[r²SCAN] intermetallic Sr2AuAl (R3m): ρλ along the c-axis = 24.00 10⁻¹⁶ Ω m²
[r2SCAN+D3(BJ)] MgBiSbF8 (Cm) (remark: doubtful): hole effective mass mh* harmonically averaged over directions = 2.231 m₀
[HSE06+BSE] AgSnGaF6 (P312): ground-state direct-exciton binding energy = 1.700 eV, 589 nm refractive index with excitonic contributions included = 1.794
[PBEsol] Co2AlGe2 (cobalt aluminum germanide) (P-3m1): average volume per atom = 13.2 Å³ per atom
[PBEsol] Cu2GaBSe4 (I-4): E_f = -0.29 eV/atom
[BEEF-vdW] TiSiC2 (Pmn21) (remark: doubtful): hole effective mass mh* harmonically averaged over directions = 1.501 m₀
[BEEF-vdW] intermetallic Ti3Cu (Pm-3n): polycrystalline longitudinal elastic wave velocity vl = 5.825 km s⁻¹, S-wave velocity of the polycrystalline material = 3.040 km s⁻¹, elastic-constant Debye temperature TD = 404.6 K
[PBEsol] NbPdS2 (niobium palladium sulfide) (R-3m): E_f = -0.82 eV/atom
[vdW-DF-cx] KZnAs (P63/mmc): average volume per atom = 25.7 Å³ per atom; vs expt.: volume = 26.43 Å³/atom (diffraction)
[revM11] MgGe3O4 (I4mm): calculated band gap = 7.36 eV
[PBEsol] Sr2Ir2GaGe (strontium iridium gallium germanide) (P4mm): ρλ perpendicular to the c-axis = 21.75 10⁻¹⁶ Ω m², ρλ along the c-axis = 19.34 10⁻¹⁶ Ω m², Poisson's ratio (Voigt–Reuss–Hill average) = 0.206, polycrystalline longitudinal elastic wave velocity vl = 3.456 km s⁻¹, S-wave velocity of the polycrystalline material = 2.103 km s⁻¹, elastic-constant Debye temperature TD = 244.4 K
[SOGGA11] intermetallic ZrRh2Li (P4/mmm), +3.6% shear strain between [110] and [001]: lowest optical phonon frequency at Γ (imaginary shown as negative) = 108.8 cm^-1
[r2SCAN+D3(BJ)] ZrNbS3Te (P3m1): K0 = 39 GPa
[PET-OMat-S (machine-learned potential)] Na2K2SeTe (P4mm): arithmetic mean of the Voigt and Reuss shear moduli = 10.32 GPa, isotropic Young's modulus in the Voigt–Reuss–Hill (VRH) scheme = 25.97 GPa, C11 = 34.38 GPa, C12 = 5.17 GPa, C13 = 13.05 GPa, C33 = 30.01 GPa
[HSE06+D3(BJ)] V2Se (P4/nmm) (remark: without LO-TO splitting): top zone-centre optical mode = 360 cm^-1
[PBEsol] As4S3O (P1): calculated direct band gap = 0.467 eV